DFT results

According to revPBE, Ba1 O6 Sr1 Ti1 Zr1 [#47] has a V/N of 14 Å3/atom. According to optB86b-vdW, LiZn3 [P63/mmc] has a D(E) averaged from about 0.4 eV below to about 0.4 eV above EF of 0.247 states/eV per atom. According to DFT-PBEsol, a (010)-oriented surface of Ge1 Sn1 V1 [#43] (9.0 Å thin film) has a mean NN distance of 2.593 Å, a film thickness t from the outermost nuclear positions of 7.442 Å and a minimum atomic pair distance r_min of 2.496 Å. At the DFT-PBE level, the (100) surface of rutile CrO2 [P42/mnm] (4.4 Å film) shows a workfunction of 5.9 eV. At the DFT-r2SCAN level, C1 Ge1 Sn14 [#216] shows a ΔHf of 0.2 eV atom⁻¹. At the PET-OMAD-S (machine-learned potential) level, a (11-20)-oriented surface of C1 Si3 [#156] (6.7 Å thin film) shows a specific surface energy of 0.8 J/m2. At the DFT-PBE level, a (11-20)-oriented surface of Cr1 Ni1 Te2 [#164] (6.0 Å thin film) (remark: doubtful) shows a workfunction of 4.7 eV. According to DFT-PBEsol, Ni3Fe [I4/mmm] has a D(E) averaged from about 0.2 eV below to about 0.2 eV above EF of 1.021 states/eV per atom, an average Fermi velocity of 2.395 10⁵ m/s, a degree of spin polarisation around EF of -68.37 % and a largest atomic spin magnetic moment of 2.777 μ_B. As measured, Ni3Fe (phase not stated) has an ordered moment of 2.91 μB (for Fe). According to MACE-MPA-0 (machine-learned potential), a neutral missing titanium atom in Al6 Ta1 Ti1 [#65] (32-atom supercell, referenced to the pure elements) has a defect formation energy of 2.4 eV. At the BLYP level, chalcopyrite ZnGeAs2 [I-42d] shows a V/N of 26 Å3/atom. When it is measured, the volume is 22.40 Å³/atom (diffraction). According to DFT-PBEsol, a neutral silicon self-interstitial in Cd1 O4 Si1 Zn1 [#24] (28 atoms/cell) has a maximum atomic displacement in the host lattice of 1.322 Å. According to DFT-PBE, a tungsten-for-molybdenum substitution in β-MoGe2 (1-in-9 doping, with +1% equibiaxial strain parallel to (001)) has a D(E) averaged from about 0.4 eV below to about 0.4 eV above EF of 0.243 states/eV per atom. At the DFT-r2SCAN level, a (11-20)-oriented surface of As2 Ga5 P3 [#160] (7.9 Å thin film) shows a conduction band minimum below the vacuum level of 4.0 eV. According to DFT-PBEsol, Hf1 O8 Ti1 Zr2 [#6] has an a of 5.335 Å, a b lattice parameter of 3.408 Å and a cell length c of 7.579 Å. According to DFT-PBE, Ge2 S1 Sn1 Te2 [#8] has a theoretical band-gap energy of 0.6 eV. According to DFT-HSE06, a sheet of HfSe2 has an ionization potential (IP) of 6.0 eV. At the DFT-PBEsol level, a (11-20)-oriented surface of Cd1 Mg1 S1 Se1 [#160] (8.3 Å thin film) shows a specific surface energy of 0.5 J/m2. According to r²SCAN+rVV10, P substituting for N in KCNS [Pbcm] (1 in 8) has a theoretical largest Eg near the Fermi energy of 3.031 eV and a theoretical energy gap between occupied and unoccupied states of 3.031 eV. According to DFT-HSE06, a (110)-oriented surface of cubic Na3Bi (10.8 Å thin film) has a theoretical direct band gap of 0.218 eV. Experimentally, Na3Bi (P63/mmc) has a band gap of 0.3 eV (film, 2 layers, 5 K, scanning tunnelling spectroscopy). At the HSE06@PBE level, a (11-20)-oriented surface of C2 Si1 Zr1 [#186] (8.2 Å thin film) shows an ionization potential (IP) of 4.0 eV. At the MACE-MPA-0 (machine-learned potential) level, Nb1 O6 Sc1 Sr2 [#123] shows a V/N of 14 Å3/atom. According to PBE+D3(BJ), an iodine-for-sulfur substitution in 2H-MoS2 [#194] (6.25% I-doped) has a theoretical largest Eg near the Fermi energy of 0.407 eV and a theoretical energy gap between occupied and unoccupied states of 0.000 eV. According to revPBE, the (010) surface of monoclinic HfO2 [P21/c] (7.8 Å film) has an ionization potential (IP) of 3.4 eV. At the DFT-PBEsol level, the (11-20) surface of WC-type MoN [P-6m2] (5.7 Å film) (remark: doubtful: it includes the strain energy of another functional's geometry) shows a specific surface energy of 2.2 J/m2.